Within DFT-PBE, GeZrO4 [Cmmm] is found to have a calculated bandgap of 1.44 eV.
TiW4Ru5 [P4/mmm] (constrained to the TiNb4Ru5 lattice) was studied in AM05, where its calculated bandgap equals 0.00 eV.
Within GLLB-SC, elpasolite Cs2LiYCl6 [Fm-3m] (+2% uniaxial strain along [110], other dimensions held) is found to have a calculated bandgap of 8.46 eV. When unstrained Cs2LiYCl6 (Fm-3m) is measured, the band gap is 7.5 eV (estimate from optical spectroscopy).
TiVO4 [Pc] (-1.5% biaxial strain in the (010) plane) was studied in DFT-PBEsol, where its calculated bandgap equals 0.00 eV.